Computed values

According to PBE+D3(BJ), the (1 0 0) face of alpha-PbO2-type germanium dioxide (Pbcn, #60) (6.5 Å thick film) (remark: doubtful: it includes the strain energy of another functional's geometry) has a surface formation energy of 2.10 J m⁻².
At the MACE-MPA-0+D3(BJ) (machine-learned potential) level, GeSSe (P3m1, #156) shows a Voigt–Reuss–Hill shear modulus of 18.82 GPa, a VRH-averaged elastic modulus E of 49.36 GPa, a c11 of 127.4 GPa, a c12 of 53.95 GPa, a c13 of 13.74 GPa and a c33 of 44.81 GPa.
At the r²SCAN level, a neutral vacancy on the Se sublattice (VSe) (next to 1 Hf, 3 Se and 3 Zr) in ZrHfSe4 (R-3m, #166) (24 atoms per supercell) shows a density of states N(E) averaged over approximately EF ± 0.4 eV of 0.377 states/eV per atom.
According to GGA-PBEsol, Ca3BN3 (P4/mmm) has a unit-cell parameter a of 3.524 Å, a c-axis length of 8.081 Å, a mass per unit volume of 2.864 g cm⁻³, a mean nearest-neighbor separation of 1.897 Å and a shortest nearest-neighbor distance of 1.353 Å. As measured, it has a = 3.549, c = 8.214 Å (diffraction).
At the r2SCAN+rVV10 level, pyrolusite (manganese dioxide) shows a density of states N(E) averaged over approximately EF ± 0.4 eV of 0.040 states/eV per atom and a maximum atom-resolved spin moment of 2.370 μ_B. Experiment gives it an ordered moment of 2.34 μB (for Mn).
At the Stillinger-Weber (force field) level, Cd8S4Te3Se (P3m1, #156) shows a Voigt–Reuss–Hill shear modulus of 28.57 GPa, a VRH-averaged elastic modulus E of 72.29 GPa, a c11 of 88.42 GPa, a c12 of 32.96 GPa, a c13 of 30.17 GPa and a c33 of 98.50 GPa.
According to WC, titanium orthosilicate (Pnc2, #30) has a calculated largest energy gap near the Fermi level of 2.320 eV and a calculated energy gap between occupied and unoccupied states of 2.320 eV.
According to GGA-PBE, SrBaF2I2 (Imma, #74) (remark: doubtful: the cell and its end members may not have kept one structure) has an energy of mixing ΔE_mix (reference states: BaFI and SrFI, both in space group P4/nmm) of 10.49 meV atom⁻¹.
At the GGA-PBEsol level, an In atom occupying a Zn lattice site (InZn) (site 1 of 3) in Zn3CdS2Se2 (P3m1, #156) (dopant: In, 8.33%) shows a unit-cell parameter a of 3.983 Å, a c-axis length of 13.24 Å, an average of the 4 shortest interatomic distances from the doping site of 2.591 Å and a volumetric strain based on volume per atom of 2.872 %.
According to GGA-PBEsol, SnGeSi14 (Amm2, #38) has a mass per unit volume of 2.886 g cm⁻³, a mean nearest-neighbor separation of 2.366 Å, a unit-cell parameter a of 7.814 Å, a length of lattice vector b of 7.808 Å, a c-axis length of 11.03 Å and a mean separation ⟨d⟩ between germanium and its 4 closest neighbors of 2.410 Å.
According to GGA-PBE, a sheet of indium monotelluride has a unit-cell parameter a of 4.391 Å, a length of lattice vector b of 6.151 Å, a mean nearest-neighbor separation of 2.859 Å, a thickness t measured between outermost atomic centres of 3.752 Å and a mean separation ⟨d⟩ between tellurium and its 3 closest neighbors of 2.904 Å.
According to GGA-PBEsol, Nb4Ta2C3N3 (P3m1, #156) (remark: doubtful: it includes the strain energy of another functional's geometry) has an enthalpy of formation of -1.08 eV atom⁻¹.
According to PET-MAD-S 1.6+D3(BJ) (machine-learned potential), ZnMg3Ge2Si2N8 (P1, #1) has a Voigt–Reuss–Hill shear modulus of 104.0 GPa, a VRH-averaged elastic modulus E of 260.5 GPa, a largest normal-mode wavenumber at the simulation cell's Brillouin-zone center of 892.4 cm⁻¹ and an energy of mixing ΔE_mix (reference states: Mg2GeSiN4 and Zn2GeSiN4, both in space group Pc) of -4.378 meV atom⁻¹.
At the GGA-PBE level, the (0001) surface of Mn3Sn (P63/mmc) (8.6 Å film) shows a magnetic moment of 1.76 μB/atom.
According to HSE, the (1 0 0) face of tetragonal rutile tin dioxide (9.5 Å thick film) has a calculated min. direct gap of 3.231 eV. In experiments on bulk SnO2 (rutile, P42/mnm), the band gap is 3.8 eV (powder, UV-vis-NIR diffuse reflectance).
According to PBEsol+D3(BJ), a neutral vacancy on the Cd sublattice (VCd) (next to 1 S and 3 Se) in Cd3MgS3Se (R3m, #160) (32 atoms per supercell) (remark: doubtful: the moment doesn't fit the electron count, so bands are partly filled on this k-mesh) has a total magnetic moment per cell of 0.531 μ_B and a maximum atom-resolved spin moment of 0.114 μ_B.
According to PET-OMAD-S+D3(BJ) (machine-learned potential), the (0 1 0) face of VTaO5 (P2_1/m, #11) (9.3 Å thick film) has a surface formation energy of 0.96 J m⁻².
At the PBE+D3(BJ) level, NbWS2Se2 (Pm) shows a V/N of 19.1 Å³/atom.
At the GGA-PBEsol level, the (001) surface of In (I4/mmm) (6.8 Å film) (remark: doubtful) shows a WF of 4.24 eV. When In (I4/mmm) is measured, the work function is 4.2 eV (clean surface in vacuum).
At the PET-MAD-S 1.6 (machine-learned potential) level, MgTiB4 (P6/mmm) shows an enthalpy of formation of -0.65 eV atom⁻¹.
At the GGA-PBEsol level, the (1 0 0) face of calcium diantimonide (Cmcm, #63) (11.4 Å thick film) shows a WF of 3.74 eV.
At the r²SCAN level, Hf2Au (I4/mmm) shows a V/N of 20.3 Å³/atom. Experiment gives it a volume of 20.19 Å³/atom (diffraction).
At the PBEsol+D3(BJ) level, the (1 0 0) face of perovskite magnesium metagermanate (5.1 Å thick film) shows an ionization potential (IP) of 6.07 eV.
According to PET-OMat-S (machine-learned potential), the (11-20) face of BiAgAsI (R3m, #160) (8.3 Å thick film) (remark: doubtful: the cells may differ in a second way, such as a distortion that only some of them made, so their differences needn't come from the stated change) has a surface formation energy of 0.16 J m⁻².
At the GGA-PBEsol level, a neutral vacancy on the Si sublattice (VSi) in Ge3Si3N8 (R3, #146) (28 atoms per supercell) shows an average outward displacement of the defect's nearest neighbors of 0.143 Å and a greatest distance moved by any host atom of 0.282 Å.
At the GGA-PBEsol level, a Sn atom occupying a Ti lattice site (SnTi) (site 2 of 2) in Ti3HfN4 (R-3m, #166) (1 out of 12) shows a unit-cell parameter a of 3.062 Å, a c-axis length of 29.72 Å, an average of the 6 shortest interatomic distances from the doping site of 2.157 Å and a volumetric strain based on volume per atom of 2.189 %.
According to GGA-PBEsol, Ti2PbCaO6 (Pmm2, #25) has an enthalpy of formation of -2.77 eV atom⁻¹.
At the GGA-PBEsol level, CsCl-type nickel monoaluminide shows a density of states N(E) averaged over approximately EF ± 0.2 eV of 0.413 states/eV per atom and a ⟨vF⟩ of 7.360 10⁵ m/s.
At the r2SCAN+rVV10 level, a sheet of VScAs2Cl2 (Pm, #6) (1L) shows a calculated bandgap of 0.00 eV.
At the PBE0 level, a Nb atom occupying a Ti lattice site (NbTi) in hafnium titanate (Pmc2_1, #26) (1 out of 4) shows a calculated energy gap between occupied and unoccupied states of 0.000 eV.
At the GGA-PBE level, N substituting for O (4-fold site) in InAl3O6 (R3) (16.7% N) shows a calculated largest energy gap near the Fermi level of 2.133 eV and a calculated energy gap between occupied and unoccupied states of 0.343 eV.
At the LDA level, a (100) film of RuWO4 (~10 Å slab cut parallel to {110} of the tetragonal parent structure, with Se occupying the outermost O sites) shows a density of states N(E) averaged over approximately EF ± 0.2 eV of 0.566 states/eV per atom, a degree of spin polarisation around EF of -13.72 % and a maximum atom-resolved spin moment of 0.431 μ_B.